DFT (PBEsol) run on A15 AlV3 finished: electronic DOS in a window of about ±0.2 eV centered on the Fermi energy = 1.850 states/eV per atom, spin polarisation in the vicinity of the Fermi level = 1.51 %, maximum local spin moment = 0.151 Bohr magnetons
rSCAN run on tetragonal ordered CdSe0.5Te0.5 in P4/mmm, No. 123 finished: electronic DOS in a window of about ±0.2 eV centered on the Fermi energy = 0.278 states/eV per atom, mean magnitude of the group velocity on the Fermi surface = 4.180 10⁵ m/s
WC+SOC run on hcp Ni in P63/mmc finished: electronic DOS in a window of about ±0.2 eV centered on the Fermi energy = 1.962 states/eV per atom, maximum local spin moment = 0.666 Bohr magnetons; vs measured: Ni (fcc, Fm-3m): ordered moment 0.6 μB (for Ni, 0 K, neutron diffraction)
DFT (PBE) run on hexagonal HfN2Nb in P-6m2, No. 187, at a pressure of 10 GPa finished: electronic DOS in a window of about ±0.2 eV centered on the Fermi energy = 0.335 states/eV per atom, mean magnitude of the group velocity on the Fermi surface = 4.684 10⁵ m/s
DFT (LDA) run on molybdenum finished: electronic DOS in a window of about ±0.2 eV centered on the Fermi energy = 0.622 states/eV per atom, mean magnitude of the group velocity on the Fermi surface = 8.179 10⁵ m/s, Voigt–Reuss–Hill shear modulus = 134.0 GPa, Young's modulus E in the Hill approximation = 349.4 GPa, C11 = 521.4 GPa, C12 = 185.3 GPa; vs measured: shear modulus 121 GPa (bcc), Young's modulus 320 GPa (bcc, 293 K), C11 460 GPa (bcc, single crystal, 298 K), C12 176 GPa (bcc, single crystal, 298 K)
DFT (LDA) run on tetragonal As2CaCoNi in I-4m2, No. 119, biaxially strained by +1% in the (110) plane finished: electronic DOS in a window of about ±0.2 eV centered on the Fermi energy = 0.877 states/eV per atom, spin polarisation in the vicinity of the Fermi level = -21.08 %, maximum local spin moment = 0.389 Bohr magnetons
DFT (PBE) run on Ba2Pd4PSb3 in P4mm finished: electronic DOS in a window of about ±0.2 eV centered on the Fermi energy = 0.502 states/eV per atom
DFT (PBEsol) run on orthorhombic Al5Ti3 in Pmmm, No. 47, uniaxial ε_[100] = +2%, ε⊥ = 0 finished: electronic DOS in a window of about ±0.2 eV centered on the Fermi energy = 0.605 states/eV per atom, strain energy = 3.413 meV atom⁻¹, uniaxial stress (tension positive) = 3.874 GPa
DFT (PBEsol) run on CaCu5-type LaCu5 in P6/mmm finished: electronic DOS in a window of about ±0.2 eV centered on the Fermi energy = 0.676 states/eV per atom
DFT (r2SCAN) run on monoclinic CoNi2PtSi4 in Pm, No. 6, biaxially strained by +1.2% in the (001) plane finished: electronic DOS in a window of about ±0.2 eV centered on the Fermi energy = 0.270 states/eV per atom, strain energy = 3.798 meV atom⁻¹, average of the two in-plane principal stresses (tension taken as positive) = 3.922 GPa
DFT (LDA) run on PtRuNi2Si4 in Pm, +1.6% biaxial strain in the (001) plane finished: electronic DOS in a window of about ±0.2 eV centered on the Fermi energy = 0.322 states/eV per atom, strain energy = 6.214 meV atom⁻¹, average of the two in-plane principal stresses (tension taken as positive) = 4.795 GPa
rSCAN run on orthorhombic CNb4P3 in Pmmm, No. 47, at a pressure of 20 GPa finished: electronic DOS in a window of about ±0.2 eV centered on the Fermi energy = 0.491 states/eV per atom
DFT (PBEsol) run on orthorhombic ordered Sn0.5Si0.5 in Pmma, No. 51, biaxially strained by -1% in the (010) plane finished: electronic DOS in a window of about ±0.2 eV centered on the Fermi energy = 0.139 states/eV per atom, strain energy = 1.507 meV atom⁻¹, average of the two in-plane principal stresses (tension taken as positive) = -0.912 GPa
DFT (r2SCAN) run on tetragonal AuCs2I6Y in P4/mmm, No. 123 (remark: doubtful) finished: electronic DOS in a window of about ±0.2 eV centered on the Fermi energy = 0.068 states/eV per atom
DFT (LDA) run on tetragonal ordered Hf0.6Zr0.4N in I4/mmm, No. 139 finished: electronic DOS in a window of about ±0.2 eV centered on the Fermi energy = 0.312 states/eV per atom
SCAN run on GeZnO2 in P4/nmm finished: electronic DOS in a window of about ±0.2 eV centered on the Fermi energy = 0.137 states/eV per atom
DFT (LDA) run on cubic GaHg3N in Pm-3m, No. 221 finished: electronic DOS in a window of about ±0.2 eV centered on the Fermi energy = 0.503 states/eV per atom
DFT (PBEsol) run on HfNbS4, sheet, +2.4% uniaxial strain along a shortest lattice vector finished: electronic DOS in a window of about ±0.2 eV centered on the Fermi energy = 0.395 states/eV per atom, strain energy = 4.899 meV atom⁻¹, σ2D (uniaxial, tensile positive) = 1.997 N/m
DFT (r2SCAN) run on trigonal Au2Ge2Te5 in P-3m1, No. 164 (remark: doubtful) finished: electronic DOS in a window of about ±0.2 eV centered on the Fermi energy = 0.392 states/eV per atom
TPSS run on orthorhombic CuLa2PdSi4 in Amm2, No. 38 finished: electronic DOS in a window of about ±0.2 eV centered on the Fermi energy = 0.432 states/eV per atom
DFT (PBEsol) run on Bh CoPt in P-6m2, at 4 GPa finished: electronic DOS in a window of about ±0.2 eV centered on the Fermi energy = 0.975 states/eV per atom, mean magnitude of the group velocity on the Fermi surface = 3.714 10⁵ m/s, spin polarisation in the vicinity of the Fermi level = -63.59 %, maximum local spin moment = 1.876 Bohr magnetons; vs measured: CoPt (P4/mmm): ordered moment 1.7 μB (for Co, on a powder)
DFT (PBE) run on hexagonal tin in P63/mmc, No. 194 (remark: doubtful) finished: electronic DOS in a window of about ±0.2 eV centered on the Fermi energy = 0.056 states/eV per atom
PW91 run on hexagonal ordered Ta0.2Nb0.8N in P-6m2, No. 187 finished: electronic DOS in a window of about ±0.2 eV centered on the Fermi energy = 0.094 states/eV per atom
DFT (PBE) run on tetragonal Cu3Ga3Sn2 in P4mm, No. 99 finished: electronic DOS in a window of about ±0.2 eV centered on the Fermi energy = 0.396 states/eV per atom